DFT results

formula	space group	case	theory	remark	result	measured
CrVO4-type PVO4	-	spins antiparallel between neighbouring (001) planes	DFT-HSE06	-	calculated smallest direct gap 3.443 eV; largest single-site spin moment (m_max) 1.869 μB	PVO4 (Cmcm): ordered moment 0.8 μB (for V, at 2 K, by neutron diffraction, on a powder)
FeCo2NiB4	Pm	+1% biaxial strain in the (010) plane	DFT (LDA)	doubtful	mean density of states in a window of roughly ±0.2 eV centred on EF 0.270 states/eV per atom	-